DFT results

Task: estimate the DFT-LDA result for B6 Cr1 V2 (P6/mmm) (remark: doubtful).
Answer: volume 7 A^3/atom

Q: What does rev-vdW-DF2 give for Pt3 V2 Zn1 (P4/mmm)?
A: The volume is 14 A^3/atom.

Task: estimate the hybrid DFT (HSE06) result for Ag2 Cd1 Se2 Si1 Te2 (Pm).
Answer: volume 29 A^3/atom

Q: What does DFT (PBEsol) give for As5 Ga1 In4 (R-3m)?
A: The volume is 22 A^3/atom.

Task: estimate the PET-OMat-S (machine-learned potential) result for alpha′-Ag3In (Pm-3m) (+2.4% uniaxial strain along [111]).
Answer: volume 19 A^3/atom
When unstrained Ag3In (Pm-3m) is measured, the volume is 17.79 Å³/atom (diffraction).

Q: What does DFT (r2SCAN) give for Cu1 O8 Zn7 (P4/mmm)?
A: The volume is 10 A^3/atom.

Task: estimate the DFT (PBEsol) result for TiRuPt2Si5 (P3m1) (-1.5% uniaxial strain along [0001]).
Answer: volume 16 A^3/atom

Task: estimate the DFT (r2SCAN) result for Rb1 Sc2 Se4 Tl1 (P-6m2).
Answer: volume 27 A^3/atom

Q: What does MACE-MPA-0 (machine-learned potential) give for Co4 Fe4 Hf1 In4 Zr3 (P-43m)?
A: The volume is 16 A^3/atom.

Task: estimate the DFT (PBEsol) result for Pd8 Ta1 (I4/mmm).
Answer: volume 15 A^3/atom

Q: What does r2SCAN+D3(BJ) give for C4H4TlI3N2 (P-1) (+1.5% uniaxial strain along [010])?
A: The volume is 21 A^3/atom.

Task: estimate the PET-OMat-S (machine-learned potential) result for As3 In8 Sb5 (C222) (-1.6% [100] uniaxial strain).
Answer: volume 26 A^3/atom

Task: estimate the MACE-MPA-0 (machine-learned potential) result for Al3 Mo1 Nb1 Ni3 (Pmm2).
Answer: volume 13 A^3/atom

Q: What does rVV10 give for Hf1 S3 Se1 V1 (Pm)?
A: The volume is 21 A^3/atom.

Task: estimate the MACE-MPA-0+D3(BJ) (machine-learned potential) result for alpha-cristobalite GeO$_{2}$ (P4$_{1}$2$_{1}$2).
Answer: volume 15 A^3/atom
Measurements on GeO2 (P42/mnm) find a volume of 9.26 Å³/atom (diffraction).

Task: estimate the DFT (r2SCAN) result for Ge1 P1 Pt5 (P4/mmm).
Answer: volume 15 A^3/atom